Simulation summary

We ran GFN1-xTB (tight binding) on SnSi5C6 (space group Pmm2) and found that its bulk modulus is 196 GPa.
We ran EAM (force field) on Fe2Pt3Co (space group C2/m) and found that its bulk modulus is 220 GPa.
We ran r2SCAN on scheelite-type yttrium orthovanadate and found that its bulk modulus is 155 GPa. In the lab, YVO4 (I41/a) shows a bulk modulus of 138 GPa (powder, high-pressure XRD).
We ran PBEsol on Ta2WMoC4 (space group P3m1) and found that its bulk modulus is 344 GPa.
We ran HISS on BaSr2In (space group I4/mmm) and found that its bulk modulus is 16 GPa.
We ran r2SCAN on HfSn3O8 (space group Pmmm) and found that its bulk modulus is 214 GPa.
When SrO (space group P63/mmc) is calculated with r2SCAN, the bulk modulus is 75 GPa. Measurements on SrO (Fm-3m) find a bulk modulus of 91.2 GPa.
We ran rVV10 on As5P3 (space group P3m1) and found that its bulk modulus is 30 GPa.